Calculated properties

Formula, Space group, System, Method, Result, expt.
Mo1 Te2, "P-6m2, No. 187", -, PBEsol+DMFT, largest lasting moment of a d shell in the paramagnet 0.041 μB; largest instantaneous moment of a d shell 1.786 μB, -
Ge1 Pd1 Y2, "Amm2, No. 38", -, SCAN, density of states within about 0.2 eV of the Fermi level 0.493 states/eV per atom; mean Fermi velocity 3.616 10⁵ m/s, -
Nb3Mo5, Im-3m, -, PET-OMAD-S (machine-learned potential), volume 16.0 Å³ per atom, -
Si3 Y2, "Imm2, No. 44", -, r²SCAN-L, density of states within about 0.2 eV of the Fermi level 0.312 states/eV per atom, -
B4 Nb2 V1, "Immm, No. 71", -, r2SCAN meta-GGA, energy of formation -0.78 eV per atom, -
MgZnO2, Cmmm, +0.5% biaxial strain in the (001) plane, HSE06 hybrid DFT, computed smallest direct gap 3.790 eV, "MgZnO2 (alloy, P63mc): band gap = 4.5 eV (film)"
Se1 Te2, "R3m, No. 160", -3% isotropic strain within the (0001) plane, MACE-MPA-0+D3(BJ) (machine-learned potential), volume 28.5 Å³ per atom, -
L10 VRh, -, -, DFT (PBEsol), energy of formation -0.38 eV per atom, -
Ba1 Ga3 Sr2, "P-1, No. 2", -, WC, energy of formation -0.44 eV per atom, -
Ga1 In1 S3, "P63/mmc, No. 194", -, vdW-DF3-opt2, elastic constant C44 35.02 GPa; Poisson's ratio (Hill average) 0.348; longitudinal speed of sound in a polycrystal 4.995 km/s; transverse speed of sound in a polycrystal 2.413 km/s; elastic Debye temperature 291.0 K, -
Al1 Ga2 Ge1, "P4/mmm, No. 123", -, PET-OMAD-S (machine-learned potential), lowest optical phonon at the zone centre (negative if imaginary) -40.55 cm⁻¹, -
Hg1 Na2 Te2, "I4/mmm, No. 139", -, r2SCAN meta-GGA, onset of strong absorption (10 per μm) 2.975 eV; reflectance at 589 nm 19.86 %; refractive index at 589 nm 2.600; extinction coefficient at 589 nm 0.134; refractive index at 193 nm 1.401; extinction coefficient at 193 nm 1.731, -